Simulation summary

DFT-PBEsol run on 3C-SiC [F-43m, cubic] finished: bulk modulus K = 221 GPa [experiment: bulk modulus = 224 GPa (β (cubic))]
DFT-PBEsol run on Ga2AlNAs2 [I-4m2] finished: bulk modulus K = 91 GPa
DFT-PBEsol run on CsCl-type TiRu finished: bulk modulus K = 235 GPa
DFT-PBEsol run on 2H-CuGaO2 [P6_3/mmc, hexagonal] finished: bulk modulus K = 170 GPa [experiment: CuGaO2 (delafossite, R-3m): bulk modulus = 202 GPa (powder)]